Compound; Symmetry; Theory; Result; measured
orthorhombic GdTiNbN4; Amm2; r²SCAN; energy of formation -1.5 eV per atom; -
rhombohedral CsLuSnS4; R-3; r2SCAN+rVV10; bulk modulus 27 GPa; -
clinopyroxene NaCrGe2O6; -; r2SCAN+rVV10; energy of formation -2.1 eV per atom; -
tetragonal Bi2OS2; P4/nmm; PBE; volume 23 Å³ per atom; -
orthorhombic NaMnCrO4; Imma; PBE; net moment 0.0 μB per atom; -
monoclinic Rb2TaSbO6; C2/m; r²SCAN; energy of formation -2.3 eV per atom; -
orthorhombic Zr4TiSn2Sb2; C222_1; r²SCAN; volume 22 Å³ per atom; -
monoclinic La2O(CN2)2; C2/c; r2SCAN+rVV10; volume 14 Å³ per atom; volume 13.86 Å³/atom (diffraction)
orthorhombic Li3MgO(PO4); Pna2_1; r²SCAN; volume 10 Å³ per atom; -
cubic Rb2NaBiCl6; Fm-3m; HSE06; calculated band gap 4.7 eV; -
hexagonal La2O2S; -; r²SCAN; volume 20 Å³ per atom; volume 19.70 Å³/atom (diffraction)
SrPtZn2; R-3m; r²SCAN; "shear modulus 24 GPa; Young's modulus 63 GPa"; -
orthorhombic IrPS; Pca2_1; r2SCAN+rVV10; volume 15 Å³ per atom; -
tetragonal HfPtGa5; P4/mmm; r²SCAN; "shear modulus 34 GPa; Young's modulus 92 GPa"; -
orthorhombic AgNO3; P2_12_12_1; the learned potential PET-MAD, at its own relaxed structure and not DFT's; "volume, as a learned potential alone relaxes it 13.16 Å³ per atom; formation energy, as a learned potential alone relaxes it -0.280 eV per atom; energy above rivals, as a learned potential alone relaxes it 17 meV per atom"; -
monoclinic Tl3CuF6; C2/m; r²SCAN; "largest atomic moment 1.11 μB; magnetisation 0.00 T; lead of parallel spins over the best other order -45 meV per magnetic atom"; -
CsAgH2; C2/c; r²SCAN; "density 4.51 g/cm³; energy above competing phases 4 meV/atom; cohesive energy 2.18 eV/atom"; -
cubic Ba2CuTaO6; Fm-3m; HSE06; calculated band gap 2.0 eV; -
orthorhombic CsLiNpS3; Cmcm; r²SCAN; calculated band gap 1.2 eV; -
NbS4; C2/m; HSEsol; calculated band gap 0.0 eV; -
monoclinic InCrF5; C2/c; r2SCAN+U+rVV10; calculated least direct gap 1.88 eV; -
orthorhombic UOs2Ga2; Fddd; PBE; "largest atomic moment 0.94 μB; magnetisation 0.00 T; size of the spin polarisation at Fermi level 0.0 %; lead of parallel spins over the best other order -11 meV per magnetic atom"; -
BaEuAuAs; F-43m; PBE; net moment 1.8 μB per atom; -
triclinic LiCrB2O5; P-1; r2SCAN+U; energy of formation -2.5 eV per atom; -
CsScSe2; R-3m; PBE; "density 4.70 g/cm³; energy above competing phases -94 meV/atom; cohesive energy 4.09 eV/atom"; -
tetragonal Mg2CrPt3; P4/mmm; r²SCAN; volume 15 Å³ per atom; -
RbCu2F7; Cmmm; r²SCAN; calculated band gap 1.5 eV; -
K2RuTaO6; P63/mmc; r²SCAN; energy of formation -2.2 eV per atom; -
tetragonal KMo2F6; I-4m2; r2SCAN+U; net moment 0.1 μB per atom; -
pyrochlore Cd2Ru2O7; -; r²SCAN; "density 6.88 g/cm³; energy above competing phases -99 meV/atom; cohesive energy 4.36 eV/atom"; -
trigonal Fe2Ir3Al; P-3m1; r²SCAN; "largest atomic moment 3.45 μB; magnetisation 0.69 T; size of the spin polarisation at Fermi level 31 %; lead of parallel spins over the best other order -69 meV per magnetic atom"; -
FeCo2Ir2; R-3m; r2SCAN with spin-orbit coupling, self-consistent; "self-consistent anisotropy constant K in r2SCAN 6.03 MJ/m³; self-consistent anisotropy energy per magnetic atom in r2SCAN 0.794 meV"; -